DFT results

orthorhombic Mo₄W₃Al (space group #47) was studied in SOGGA, where its calculated band gap equals 0.00 eV.
Within DFT-PBEsol, tetragonal Ag₂CaSnS₄ (space group #121) is found to have a calculated band gap of 0.92 eV.
tetragonal MgAu₂Al (space group #123) was studied in optB86b-vdW, where its calculated band gap equals 0.00 eV.
Within GW (G0W0@r2SCAN), monoclinic In₂ScAsS₃ (space group #8) is found to have a calculated band gap of 1.94 eV.
Within DFT-PBEsol, orthorhombic Zr₃PdPt₂Zn₃In₃ (space group #44) (under 10 GPa pressure) is found to have a calculated band gap of 0.00 eV.
GaAl2P2N (space group Imm2) was studied in DFT-PBEsol, where its calculated band gap equals 0.76 eV.
Within DFT-HSE06, tetragonal LaHf₂In₃ (space group #123) is found to have a calculated band gap of 0.00 eV.
Within DFT-HSE06, monoclinic Li₂ThBr₂I₄ (space group #12) is found to have a calculated band gap of 4.02 eV.
tetragonal BaTiNiAs₂ (space group #119) was studied in SCAN (remark: doubtful: the gap is so narrow that the bands may be crossed or inverted), where its calculated band gap equals 0.08 eV.
trigonal SrCaPd₂Ga₂ (space group #164) was studied in r2SCAN+SOC, where its calculated band gap equals 0.00 eV.
Within r2SCAN+SOC, trigonal La₂AgIn₃ (space group #156) (under 3 GPa pressure) is found to have a calculated band gap of 0.00 eV.
cubic MgS (space group #216) was studied in r2SCAN+D3(BJ), where its calculated band gap equals 4.22 eV.
Within DFT-HSE06, tetragonal Sr₃CaBr₈ (space group #139) is found to have a calculated band gap of 5.19 eV.
Within WC+SOC, tetragonal Zn₄Se₂STe (space group #121) is found to have a calculated band gap of 1.05 eV.
Pd4Au (space group Immm) (+1% biaxial strain in the (010) plane) was studied in DFT-HSE06, where its calculated band gap equals 0.00 eV.
tetragonal Cd₃Zn₂Te₅ (space group #119) was studied in DFT-HSE06, where its calculated band gap equals 1.70 eV. Experimentally, Zn0.40Cd0.60Te (alloy, F-43m) has a band gap of 1.84 eV (film, 4.5 K, exciton photoluminescence plus binding energy).
rhombohedral In₄GaPAs₄ (space group #160) ((0001) in-plane biaxial strain of +4.5%, no out-of-plane cell relaxation) was studied in DFT (LDA) (remark: doubtful: the gap is so narrow that the bands may be crossed or inverted), where its calculated band gap equals 0.03 eV.
HfZrTi2N4 (space group I4/mmm) was studied in DFT-HSE06, where its calculated band gap equals 0.00 eV.
tetragonal Ga₂AlNP₂ (space group #119) was studied in DFT-HSE06, where its calculated band gap equals 1.53 eV.
triclinic Sr₆Al₄AsP₇ (space group #1) was studied in DFT-HSE06, where its calculated band gap equals 1.99 eV.
cubic Ba₆GeO₈ (space group #225) was studied in DD-r2SCANH, where its calculated band gap equals 2.86 eV.
Within HSEsol, Zr2Ir3Cd2 (space group R-3m) (+2.4% uniaxial strain along [1-100], other dimensions held) is found to have a calculated band gap of 0.00 eV.
Within DFT-HSE06, rhombohedral SrCaZrPbO₆ (space group #146) (uniaxially strained by +1.6% along [1-100], zero transverse strain) is found to have a calculated band gap of 3.77 eV.
Within DFT-r2SCAN, B2PAs (space group I-42d) is found to have a calculated band gap of 1.37 eV.
Within DFT (LDA), InGaSSe (space group Cm) (-0.75% biaxial strain in the (001) plane) is found to have a calculated band gap of 1.16 eV.
Within DFT-r2SCAN, orthorhombic GeSi (space group #45) is found to have a calculated band gap of 0.00 eV. In experiments on Si0.5Ge0.5 (alloy, amorphous), the optical gap is 1.45 eV (film, hydrogenated a-Si,Ge:H, about 50 at.% Ge, glow discharge, Tauc plot).
hexagonal BaAuO₂ (space group #194) ([0001], [11-20] shear strain component = +3.38%) was studied in HISS, where its calculated band gap equals 0.00 eV.
tetragonal Zr₃Pd₄P₄ (space group #121) was studied in DFT-r2SCAN, where its calculated band gap equals 0.00 eV.
Within DFT-r2SCAN, rhombohedral InAlPSb (space group #160) (under biaxial strain of -3.6% in the (0001) plane) is found to have a calculated band gap of 0.00 eV.
orthorhombic Ag₃Sb (space group #59) (under biaxial strain of +0.75% in the (010) plane) was studied in HISS+SOC, where its calculated band gap equals 0.00 eV. As measured, unstrained Ag3Sb (phase not stated) has a band gap of 0 eV (metallic, no gap).
rhombohedral Cd₂Zn₃S₃Se₂ (space group #160) was studied in vdW-DF3-opt2, where its calculated band gap equals 0.47 eV.
tetragonal Sr₂STe (space group #123) was studied in DFT-HSE06, where its calculated band gap equals 2.75 eV.